First-principles data

When PtI<sub>3</sub>Cl (P-1, triclinic) is calculated with HSE06, the calculated minimum direct band gap is 1.60 eV.

In the lab, LaAlO3 (pseudocubic perovskite, R-3c) shows a density of 6.51 g/cm³ (single crystal, 298 K). We ran r2SCAN on cubic lanthanum aluminium oxide (Pm-3m, cubic) and found that its volumetric mass density is 6.54 g/cm³, its decomposition energy ΔE<sub>d</sub> (compound minus competing phases) is -67 meV per atom and its cohesive energy (E<sub>coh</sub>) is 6.82 eV atom⁻¹.

In the lab, KV3Sb5 (P6/mmm) shows a band gap of 0 eV (a metal, no gap). We ran r2SCAN on kagome metal potassium vanadium antimonide (no spin) and found that its calculated E<sub>gap</sub> is 0.0 eV.

When PtAuSe3 (P2/m) is calculated with r2SCAN+rVV10 (remark: the crystal is unstable), the exothermicity of the O<sub>2</sub> uptake reaction is 2.30 eV per molecule.

We ran r2SCAN on BaAlSiH (P3m1, trigonal) and found that its high-frequency dielectric constant ε<sub>∞</sub> (r2SCAN) is 12.06.

We ran r2SCAN on Cs<sub>2</sub>AuSn (P-4, tetragonal) (no spin) and found that its ΔH<sub>f</sub> is -0.3 eV atom⁻¹.

Experimentally, K3ZnH5 (I4/mcm) has a volume of 17.83 Å³/atom (diffraction). When K<sub>3</sub>ZnH<sub>5</sub> (I4/mcm, tetragonal) is calculated with HSE06, the volume per atom is 18 Å3/atom.

When MnScO(AsO<sub>4</sub>) (C2/c, monoclinic) is calculated with r2SCAN+U, the volumetric mass density is 4.04 g/cm³ and the decomposition energy ΔE<sub>d</sub> (compound minus competing phases) is 28 meV per atom.

When PrPt3Cd5 (Amm2) is calculated with r2SCAN (remark: 4f moments left out), the total magnetic moment per atom is 0.0 μB per atom.

We ran r2SCAN+U on K<sub>2</sub>Cr<sub>3</sub>SbO<sub>8</sub> (P-1, triclinic) and found that its total magnetic moment per atom is 0.0 μB per atom.

When BiCoSe<sub>2</sub>S (Pnma, orthorhombic) is calculated with r2SCAN+rVV10, the ΔH<sub>f</sub> is -0.4 eV atom⁻¹.

We ran r2SCAN on RbMg(O<sub>2</sub>)<sub>3</sub> (R-3, rhombohedral) and found that its volume per atom is 14 Å3/atom.